First-principles data

Task: estimate the DFT-PBEsol result for CoCu (space group P-3m1).
Answer: softest optical mode frequency at q = 0 (negative if unstable) 72.63 cm-1

Q: What does DFT-r2SCAN give for the niobium ruthenium germanide Nb5RuGe2 (space group P-4m2, No. 115)?
A: The atomic volume is 16.3 Å^3/atom.

Q: What does PET-OMat-S (machine-learned potential) give for corundum-type titanium(III) oxide (space group R-3c, No. 167) (+3% uniaxial deformation along [1-100])?
A: The strain energy is 5.124 meV/atom and the longitudinal stress in uniaxial tension (+) or compression (−) is 5.289 GPa.

Task: estimate the PBEsol+DMFT result for MoWB (space group P4/mbm).
Answer: largest long-lived d-shell local moment in the paramagnetic state 0.090 Bohr magnetons, maximum short-time (τ = 0) d-shell moment 1.725 Bohr magnetons and quasiparticle mass enhancement 1.051

Task: estimate the DFT-r2SCAN result for Ta2AsP (space group Imm2, No. 44) (17% unlike-species pairs, Imm2 ordering).
Answer: atomic volume 16.6 Å^3/atom

Task: estimate the HISS result for TaMoSi2C4 (space group P3m1, No. 156).
Answer: N(E) within ~0.2 eV of EF 0.281 states/eV per atom

Task: estimate the r2SCAN+rVV10 result for Rh5CoAl6 intermetallic (space group Cmmm, No. 65).
Answer: N(E) within ~0.4 eV of EF 0.323 states/eV per atom

Q: What does optB88-vdW give for C54 TiGe2 (space group Fddd) (+3% uniaxial strain along [010])?
A: The calculated bandgap energy is 0.00 eV.
Measurements on unstrained TiGe2 (Fddd) find a band gap of 0 eV (metallic, no gap).

Q: What does DFT-PBEsol give for strontium aluminum niobate (space group C2/m, No. 12)?
A: The electron effective mass is 0.88 m_e.

Task: estimate the r2SCAN+D3(BJ) result for TaCl3Br (space group C2/m, No. 12).
Answer: bulk modulus B0 17 GPa

Q: What does DFT-r2SCAN give for the lanthanum lithium aluminum germanide La2Li3AlGe4 (space group P-4m2, No. 115)?
A: The E_form is -0.70 eV per atom.

Q: What does vdW-DF2 give for Cd3PbS3Se (space group P4/mmm, No. 123)?
A: The atomic volume is 25.3 Å^3/atom.

Task: estimate the DFT-r2SCAN result for Y5Ge2O12 (space group C2/m, No. 12) (-1.2% uniaxial deformation along [100]).
Answer: calculated bandgap energy 0.00 eV

Q: What does DFT-r2SCAN give for nickel digermanide (space group C2/m, No. 12) (+3% uniaxial deformation along [100])?
A: The atomic volume is 15.2 Å^3/atom.

Task: estimate the rev-vdW-DF2 result for CrAs2Se6 (space group R3).
Answer: lattice parameter along the a axis 6.359 Å, lattice parameter c 19.92 Å, density 4.825 g/cc, mean nearest-neighbour distance 2.415 Å, smallest first-neighbour distance of arsenic 2.399 Å and longest As bond length in the first coordination shell 2.433 Å

Task: estimate the DFT-PBEsol result for the titanium platinum cobalt germanide TiPt2CoGe2 (space group P-6m2, No. 187) (pressure: 3 GPa).
Answer: atomic volume 14.0 Å^3/atom

Task: estimate the PET-MAD-S 1.6 (machine-learned potential) result for the yttrium scandium thallium selenide YScTl2Se4 (space group P-1, No. 2) (ordered variant in P-1).
Answer: isotropic shear modulus μ (Hill approximation) 26.52 GPa, E_VRH 65.56 GPa, frequency of the highest optical mode at Γ in the computed cell 235.2 cm-1, energy difference ΔE with respect to the P2/m ordered configuration -2.604 meV/atom, VRH Poisson's ratio 0.236 and polycrystalline longitudinal sound velocity 3.453 km s⁻¹

Task: estimate the MACE-MPA-0 (machine-learned potential) result for Ca2SiTe4 (space group Imma) (Imma order with 62% unlike pairs).
Answer: atomic volume 31.1 Å^3/atom

Q: What does GW (G0W0@PBEsol) give for Ir4P4Se3S (space group R3, No. 146)?
A: The calculated smallest direct gap is 2.656 eV.

Q: What does DFT-HSE06 give for Mn3CoFe6Ni6 intermetallic (space group I4mm, No. 107)?
A: The net magnetic moment μ is 2.21 μB/atom.

Task: estimate the DFT (LDA) result for Ti3Ir intermetallic (space group P4/mmm, No. 123).
Answer: atomic volume 14.7 Å^3/atom
Measurements on Ti3Ir (Pm-3n) find a volume of 15.71 Å³/atom (diffraction).

Q: What does r2SCAN+SOC give for C10H24N2NiO6 (space group C2, No. 5)?
A: The calculated bandgap energy is 3.13 eV.

Q: What does PBEsol+DMFT give for Mn2Co3Al intermetallic (space group Cmmm, No. 65)?
A: The largest long-lived d-shell local moment in the paramagnetic state is 3.148 Bohr magnetons and the maximum short-time (τ = 0) d-shell moment is 3.394 Bohr magnetons.

Task: estimate the DFT-r2SCAN result for the iridium silicide IrSi2 (space group Fm-3m, No. 225) (in the unit cell of CoSi2).
Answer: mean nearest-neighbour distance 2.301 Å and average nearest-neighbor distance at the 8-coordinate Ir site 2.301 Å